First-principles data

When O2V (P42/mnm) is measured, the volume is 9.77 Å³/atom (diffraction). Within GGA-PBEsol, rutile O$_2$V is found to have a volume of 9.7 Å³ per atom. Au2Bi2PNCl2 in R3m (2 + 2 superlattice) was studied in rVV10, where its formation energy equals 0.17 eV per atom. Within MACE-MPA-0 (machine-learned potential), InNaO in P4/mmm is found to have a volume of 16.7 Å³ per atom. Within GGA-PBE, Ge$_4$NiPdPt$_2$ in Pm (1/1 superlattice) is found to have a mean distance from Pd to its 10 nearest neighbours of 2.725 Å and a mean distance from Ni to its 10 nearest neighbours of 2.684 Å. LaYO3 in P3m1 (1 + 1 superlattice) was studied in DFT-LDA, where its mean electronic relative permittivity equals 4.689, its long-wavelength refractive index (mean over directions) equals 2.165 and its birefringence (extraordinary less ordinary index) equals -0.038. An atomically thin sheet of MoTe$_2$ (180°-twisted bilayer, Te-on-Mo stacking) was studied in HSE06@PBE, where its electron affinity equals 3.54 eV. Within optB88-vdW, ordered ZnSe$_{0.5}$Te$_{0.5}$ in Pmn2$_1$ is found to have a formation energy of -0.48 eV per atom. HfNbNiSi$_4$Zr in P1 (2/2 superlattice) was studied in GGA-PBE, where its density equals 7.021 g/cm³, its mean distance to the nearest neighbour equals 2.479 Å, its lattice constant a equals 5.142 Å, its lattice constant b equals 6.615 Å, its lattice constant c equals 7.518 Å and its mean distance from Hf to its 8 nearest neighbours equals 2.810 Å. AuPt in P4/mmm (1/1 superlattice) was studied in GGA-PBE, where its density equals 19.50 g/cm³, its mean distance to the nearest neighbour equals 2.852 Å, its lattice constant a equals 2.852 Å, its lattice constant c equals 4.104 Å, its mean distance from Pt to its 12 nearest neighbours equals 2.869 Å and its mean distance from Au to its 12 nearest neighbours equals 2.869 Å. ordered PtSSe$_{0.5}$Te$_{0.5}$ in Pm was studied in DFT-LDA, where its density of states within about 0.4 eV of the Fermi level equals 0.237 states/eV per atom. An atomically thin sheet of HfSe$_2$ (two monolayers stacked with a 180° twist, selenium above deeper-lying selenium) was studied in HSE06+D3(BJ)-ATM, where its theoretical smallest direct gap equals 2.182 eV. Within GGA-PBE, C$_3$GeSi$_2$ in P6$_3$mc is found to have a volume of 11.1 Å³ per atom. Experiment gives CdO4S (Pmn21) a formation enthalpy of -935 kJ/mol (298 K). Within MACE-MPA-0 (machine-learned potential), CdO$_4$S in Cmcm is found to have a formation energy of -1.55 eV per atom. half-Heusler GePtTi was studied in GW (G0W0@PBE), where its theoretical band gap equals 1.31 eV. ordered HfSi$_{0.5}$Ge$_{0.5}$O$_4$ in I$\bar{4}$ was studied in r2SCAN meta-GGA (remark: doubtful: it includes the strain energy of another functional's geometry), where its formation energy equals -3.17 eV per atom. Within r2SCAN+D3(BJ), a sheet of TaS2 (two layers, parallel, S over S) is found to have a work function of 5.12 eV. CNTaV in Pmn2$_1$ (1/1 superlattice) was studied in GGA-PBEsol, where its mean distance from C to its 6 nearest neighbours equals 2.157 Å. ordered Al$_{0.5}$Ga$_{0.5}$As in P3m1 (4/4 superlattice) was studied in GGA-PBEsol, where its electron effective mass equals 0.13 electron masses. An atomically thin sheet of PtTe (180°-twisted bilayer, Te-on-Pt stacking) was studied in WC, where its work function equals 4.64 eV. ordered K$_{0.5}$Li$_{0.5}$Ta$_{0.5}$Nb$_{0.5}$O$_3$ in R3 (1/1 superlattice) was studied in r2SCAN+D3(BJ)-ATM (remark: doubtful: the result may have an error that comes from the set-up or the analysis), where its electron effective mass equals 1.01 electron masses. PdPtSi$_2$ in Pmn2$_1$ (2/2 superlattice) was studied in GGA-PBEsol, where its formation energy equals -0.69 eV per atom. SrScSi4 in I-4m2 was studied in SevenNet-l3i5 (machine-learned potential), where its highest zone-centre vibration of the computed cell equals 462.2 cm⁻¹. Within Stillinger-Weber (force field), ordered Zn$_{0.5}$Cd$_{0.5}$S$_{0.5}$Te$_{0.25}$Se$_{0.25}$ in Fmm2 (1/1 superlattice) is found to have a bulk modulus of 66 GPa. orthorhombic PtSi in Pnma was studied in GGA-PBEsol, where its density of states within about 0.4 eV of the Fermi level equals 0.235 states/eV per atom.